DFT results

| compound | space group | system | experiment | functional | remark | result |
|---|---|---|---|---|---|---|
| monoclinic ordered ZrS<sub>0.5</sub>Se<sub>1.5</sub> | Cm | two-dimensional crystal, 2-layer slab | - | revTPSS | doubtful | m<sub>e</sub>* 0.43 mₑ |
| orthorhombic FeTeS | Pmn2<sub>1</sub> | (100)-oriented surface, film thickness 5.4 Å | - | DFT-PBEsol | doubtful | E<sub>vac</sub> − E<sub>F</sub> 4.84 eV |
| monoclinic HfO<sub>2</sub> | P2<sub>1</sub>/c | (010)-oriented surface, film thickness 5.2 Å | - | DFT-PBE | doubtful: it includes the strain energy of another functional's geometry | surface formation energy 2.48 J/m^2 |
| triclinic Sc<sub>6</sub>YGaN<sub>8</sub> | P-1 | - | - | LAK | - | directionally averaged hole effective mass (harmonic mean) 0.400 mₑ |
| HfPtSi | Pnma | neutral Pt-on-Si antisite, 24-atom cell, from the pure elements | - | LAK | doubtful: it includes the strain energy of another functional's geometry | ΔE<sub>f</sub> 1.09 eV |
| hexagonal ordered Mo<sub>0.5</sub>W<sub>0.5</sub>Se<sub>2</sub> | P-6m2 | arsenic substituting for selenium (AsSe) (next to 3 W), 1/16 substitution | Mo0.5W0.5Se2 (monolayer, P63/mmc): optical gap = 1.65 eV (monolayer, 12 K, photoluminescence) | r2SCAN+D3(BJ) | - | calculated largest gap near E<sub>F</sub> 0.634 eV; calculated occupied-unoccupied gap 0.000 eV |
| antiperovskite Co<sub>3</sub>InN | - | - | - | DFT-PBEsol | - | volume per atom 10.9 Å³/atom |
| orthorhombic ordered FeSe<sub>0.25</sub>Te<sub>0.75</sub> | Amm2 | - | - | PBE+D3(BJ) | - | DOS within ~0.2 eV of E<sub>F</sub> 0.660 states/eV per atom; spin polarisation of the electronic states near the Fermi level 22.62 %; highest spin moment of any atom 1.949 μ_B |
| cubic ZrCo<sub>2</sub> | Fd-3m | neutral cobalt antisite on the zirconium site (CoZr), periodic cell with 24 atoms | - | DFT (r2SCAN) | - | DOS within ~0.4 eV of E<sub>F</sub> 0.944 states/eV per atom; spin polarisation of the electronic states near the Fermi level -32.72 %; total spin moment m<sub>s</sub> of the cell 19.16 μ_B; highest spin moment of any atom 1.750 μ_B |
| trigonal ordered GaTe<sub>0.25</sub>Se<sub>0.5</sub>S<sub>0.25</sub> | P3m1 | phosphorus substituting for sulfur (PS), 1/4 substitution | - | PBE+D3 | doubtful | total spin moment m<sub>s</sub> of the cell 0.175 μ_B; highest spin moment of any atom 0.041 μ_B |
| NaYS2 | R-3m | (11-20) surface, 4.0 Å film | - | DFT (r2SCAN) | - | IP 5.83 eV |
| MnNiTi2O6 | No. 146 | - | - | PBEsol+U | not the ground state | volume per atom 10.5 Å³/atom |
| rhombohedral ordered In<sub>0.5</sub>Al<sub>0.5</sub>Sb | R3m | - | - | DFT (r2SCAN) | - | lattice constant a 4.501 Å; cell length c 22.07 Å |
| orthorhombic Ag<sub>3</sub>Al | Pmmn | - | - | r2SCAN+rVV10 | - | calculated band-gap energy 0.00 eV |
| triclinic BiSi<sub>15</sub> | P1 | well-separated dopants | - | DFT (r2SCAN) | - | lattice constant a 9.243 Å; unit-cell edge length b 9.220 Å; cell length c 10.15 Å; minimum Bi–Bi separation 4.076 Å |
| tetragonal Ti<sub>4</sub>NbRu<sub>5</sub> | P4/m | hafnium substituting for titanium (HfTi), 1/12 substitution | - | DFT-PBEsol | - | DOS within ~0.4 eV of E<sub>F</sub> 0.441 states/eV per atom |